First-principles data

1. A15 trichromium silicide, -1.2% equibiaxial strain in (111): PBE atomic volume 11 Å³/atom; vs measured: unstrained Cr3Si (Pm-3n): volume = 11.81 Å³/atom (diffraction)
2. orthorhombic TiNiSi (Pnma, no. 62), -1.5% equibiaxial strain in (001): PBEsol atomic volume 13 Å³/atom; vs measured: unstrained TiNiSi (Pnma): volume = 13.19 Å³/atom (diffraction)
3. CdCl2-type magnesium chloride: PBE+D3(BJ) atomic volume 22 Å³/atom; vs measured: volume = 21.88 Å³/atom (diffraction)
4. MgZn3O4 (I-42m, no. 121), -1.5% equibiaxial strain in (100): PET-OMat-S (machine-learned potential) atomic volume 12 Å³/atom
5. AgCd2AlTe4 (Pm): MACE-MPA-0 (machine-learned potential) atomic volume 34 Å³/atom
6. MnP-type platinum silicide: PET-OMat-S (machine-learned potential) atomic volume 15 Å³/atom; vs measured: volume = 14.95 Å³/atom (diffraction)
7. δ-tungsten mononitride (P-6m2, no. 187), uniaxial strain ε = -0.75% along [11-20]: PBE atomic volume 10 Å³/atom; vs measured: unstrained WN (P-6m2): volume = 10.23 Å³/atom (diffraction)
8. Lu2GaScO6 (P-6m2, no. 187), uniaxial strain ε = +4.5% along [1-100]: PET-MAD-S 1.6 (machine-learned potential) atomic volume 13 Å³/atom
9. Sr2HfPbO6 (Amm2, no. 38): LDA atomic volume 14 Å³/atom
10. Ba2TiSnO6 (P4/mmm), +1.5% biaxial strain in the (001) plane: PBE atomic volume 14 Å³/atom
11. LaYO3 (lanthanum yttrium oxide) (P3m1, no. 156), uniaxial strain ε = +1.2% along [1-100]: SevenNet-0 (machine-learned potential) atomic volume 15 Å³/atom
12. NbOI2 (niobium oxide diiodide) (C2, no. 5), uniaxial strain ε = -2% along [001]: LDA (remark: doubtful) atomic volume 26 Å³/atom
13. AlGa (P4/mmm), at 8 GPa: MACE-MPA-0 (machine-learned potential) atomic volume 16 Å³/atom
14. cubic SZO (Pm-3m, no. 221): r2SCAN atomic volume 14 Å³/atom; vs measured: SrZrO3 (Pnma): volume = 13.79 Å³/atom (diffraction)
15. YAlO3 (yttrium orthoaluminate) (P3m1, no. 156): PBE+D3(BJ) atomic volume 12 Å³/atom; vs measured: YAlO3 (P63/mmc): volume = 12.34 Å³/atom (diffraction)
16. C15 ScAl2 (Fd-3m, no. 227), at 5 GPa: PBE atomic volume 17 Å³/atom